Simulation summary

## KMgAsO4 (Pc)
DFT-r2SCAN results
mass per unit volume: 3.00 g/cm3
E_compound − E_competing phases: 37 meV/atom
cohesive energy (E_coh): 4.52 eV per atom

## monoclinic MgWO4
DFT-r2SCAN results
ΔEf: -2.7 eV per atom
experiment: formation enthalpy -1518.3 kJ/mol (298 K, drop solution calorimetry)

## CdAl10O16 (R3m), (11-20) surface
DFT-r2SCAN results
surface formation energy: 1.8 J m⁻²

## Ca3NCl3 (I4_132)
DFT-HSE06 results
theoretical Eg (direct): 3.78 eV

## CsNaCdS2(116) surface (I-4m2)
DFT-r2SCAN results
surface formation energy: 0.3 J m⁻²

## La2Ti3O9 (C2/m)
DFT-r2SCAN results
mass per unit volume: 5.37 g/cm3
E_compound − E_competing phases: 31 meV/atom
cohesive energy (E_coh): 6.94 eV per atom

## BaMo3O10 (P2_1/c)
DFT-HSE06 results
ΔEf: -2.2 eV per atom

## Ca2DyRuO6 (C2/m)
r²SCAN+rVV10 results
ΔEf: -2.8 eV per atom

## Fe2WO6 (P4_2/mnm)
r²SCAN+U+rVV10 results
largest site-resolved magnetic moment: 3.98 μB
spontaneous magnetization: 0.00 T
E(lowest non-FM order) − E(FM): -100 meV per magnetic atom

## HoPt8 (I4/mmm)
DFT-r2SCAN results
bulk elastic modulus: 232 GPa

## K3ReN3 (P2_1/c)
DFT-HSE06 results
theoretical Eg (direct): 2.85 eV

## AgRhS2 (R3m)
DFT-r2SCAN results
average volume per atom: 18 A^3/atom

## NdCu2Mn5O12 (Immm)
DFT-r2SCAN results
remark: 4f moments left out
magnetization M: 0.8 μ_B/atom

## B2 YAu (Pm-3m), (221) surface
DFT-r2SCAN results
surface formation energy: 1.1 J m⁻²

## Yb2O3 (Ia-3)
DFT-r2SCAN results
average volume per atom: 14 A^3/atom
experiment: volume 14.18 Å³/atom (diffraction)

## Sr3MgZr4(AsO4)8 (Cm), (11-1) surface
DFT-PBEsol results
remark: perhaps lowered by a distortion
surface formation energy: 0.8 J m⁻²

## L11 PdPt (R-3m)
r²SCAN+rVV10 results
mass per unit volume: 16.80 g/cm3
E_compound − E_competing phases: -4 meV/atom
cohesive energy (E_coh): 5.32 eV per atom
DOS at EF: 1.66 per eV per atom

## Nb16NiRu8B16 (P1), no spin
DFT-r2SCAN results
mass per unit volume: 8.58 g/cm3
cohesive energy (E_coh): 6.83 eV per atom
DOS at EF: 0.496 per eV per atom

## La6MoO12 (R-3)
the study of doping limits (r²SCAN, against HSE06's band edges) results
E_CBM − E_pin for n-type doping: 0.69 eV
lowest Fermi level attainable by p-type doping, referenced to the VBM: 1.35 eV

## TiTa2Se4 (C2/m)
r²SCAN+rVV10 results
mass per unit volume: 8.75 g/cm3
E_compound − E_competing phases: 29 meV/atom
cohesive energy (E_coh): 5.67 eV per atom
DOS at EF: 0.46 per eV per atom

## Y3BiTe2 (P-3m1)
r²SCAN+rVV10 results
shear modulus G: 32 GPa
Young's modulus of elasticity: 82 GPa

## orthorhombic CaHfO3
an estimate of Ce³⁺'s light (PBEsol ΔSCF and a learned potential's force constants) results
estimated Ce³⁺ Stokes shift: 0.81 eV
predicted full width at half maximum of each of the two Ce³⁺ emission sub-bands at 300 K: 352 meV

## ordered W0.25Mo0.75Se2 (P-6m2), Ta dopant on a W site
the study of a defect (r²SCAN+rVV10, against HSE06's band edges) results
defect formation energy for a midgap Fermi level, minimized over the allowed atomic chemical potentials: -0.28 eV

## Cu2HfGa (P63/mmc)
DFT-r2SCAN results
H2O adsorption energy (r2SCAN): -1.22 eV
NH3 adsorption energy (r2SCAN): -1.50 eV
adsorption energy of H2O relative to that of NH3 at the r²SCAN level: 0.275 eV

## La2Cu5Ga3 (Pm)
DFT-r2SCAN results
bulk elastic modulus: 91 GPa

## CrBr2Cl (C2/m)
r²SCAN+rVV10 results
remark: the magnetic order is undecided
largest site-resolved magnetic moment: 2.75 μB
spontaneous magnetization: 0.34 T
E(lowest non-FM order) − E(FM): 0.0 meV per magnetic atom

## Y3NiSi3 (Imm2)
DFT-r2SCAN results
remark: the magnetic order is undecided
magnetization M: 0.1 μ_B/atom

## ZrVSi (I4/mmm)
DFT-r2SCAN results
weighted surface energy of the Wulff shape: 2.159 J m⁻²
flatness of the equilibrium crystal habit: 1.12
equilibrium crystal shape (ECS) elongation: 1
degree of sphericity of the equilibrium crystal habit: 0.93
ΔEf (5 nm particle): -0.509 eV per atom

## LaY3Mn4Si4 (P4mm)
DFT-r2SCAN results
mass per unit volume: 5.09 g/cm3
E_compound − E_competing phases: 12 meV/atom
cohesive energy (E_coh): 4.64 eV per atom
DOS at EF: 0.42 per eV per atom

## Ca3AlN3 (P21/c)
DFT-r2SCAN results
ΔEf: -1.2 eV per atom

## Zr3SiC(130) surface (Cmcm)
DFT-r2SCAN results
work function: 3.9 eV

## Sr4Nb5O15 (C2/m)
DFT-r2SCAN results
equilibrium crystal shape (ECS) elongation: 1.03
flatness of the equilibrium crystal habit: 1.054
fractional area of the dominant set of symmetry-equivalent faces on the Wulff polyhedron: 35 %
weighted surface energy of the Wulff shape: 1.28 J m⁻²
ΔEf (5 nm particle): -2.986 eV per atom
degree of sphericity of the equilibrium crystal habit: 0.92